First-principles data

[hybrid DFT (HSE06)] cubic lutetium hexaboride (LuB6) [Pm-3m] (remark: without LO-TO splitting): ω_max(Γ) = 1398 cm⁻¹
[DFT (PBEsol)] rhombohedral TiLa2BaO6 [R3]: theoretical density = 5.915 g/cm3, mean distance to the closest neighbouring atom = 2.118 Å, a = 5.969 Å, c-axis length = 15.26 Å, average Ba-site bond length (6 nearest neighbors) = 2.689 Å
[hybrid DFT (HSE06)] tetragonal GaCuI4 [I-4]: volume per atom = 40.4 Å3/atom; vs measured: volume 35.91 Å³/atom (diffraction)
[SevenNet-0 (machine-learned potential)] rhombohedral Rb2CsAsF6 [R3]: min. optical phonon freq. at Γ (imag. as negative) = 50.14 cm⁻¹
[sX-LDA] trigonal PdKNaC2 [P3m1]: average electron effective mass = 0.38 m0
[r2SCAN+rVV10] hexagonal Al3CoRh2Ti3 [P-62m]: volume per atom = 14.5 Å3/atom
[DFT (r2SCAN)] monoclinic CsI2 [C2/m], (100) biaxial strain, ε = -1%: volume per atom = 55.0 Å3/atom
[DFT (r2SCAN)] chalcopyrite CdSiSb2 (remark: without LO-TO splitting): ω_max(Γ) = 333 cm⁻¹
[DFT (r2SCAN)] orthorhombic AgInSrSe3 [Cmcm]: min. optical phonon freq. at Γ (imag. as negative) = -30.02 cm⁻¹
[SCAN] hexagonal yttrium selenide fluoride (YSeF) [P63mc]: calculated energy gap = 2.88 eV
[DFT (LDA)] tetragonal Ag3ScLuLa [I4/mmm]: electronic density of states near the Fermi level (within about 0.4 eV) = 0.949 states/eV per atom
[PET-OMat-S (machine-learned potential)] tetragonal Mo5Nb2Ta [I4/mmm], (001) biaxial strain, ε = -0.5%: volume per atom = 16.5 Å3/atom
[DFT (r2SCAN)] monoclinic Al2PSb [Cm]: theoretical density = 3.488 g/cm3, mean distance to the closest neighbouring atom = 2.450 Å, a = 13.61 Å, lattice parameter b = 4.113 Å, c-axis length = 7.142 Å, cell angle beta (conventional cell) = 100.1 degrees
[DFT (PBEsol)] rhombohedral AlBAs2 [R3m], (0001) biaxial strain, ε = -1%: a = 3.640 Å, c-axis length = 18.69 Å, theoretical density = 4.357 g/cm3, mean distance to the closest neighbouring atom = 2.172 Å, shortest center-to-vertex distance in the Al coordination polyhedron = 2.348 Å, longest Al–X distance (X = first-shell neighbor) = 2.467 Å
[DFT (LDA)] TiSe [P63/mmc]: electronic density of states near the Fermi level (within about 0.2 eV) = 0.593 states/eV per atom, average Fermi velocity = 2.459 10⁵ m/s
[rVV10] NbF2Cl2 [P2/c], at 4.5 GPa (remark: without LO-TO splitting): ω_max(Γ) = 517 cm⁻¹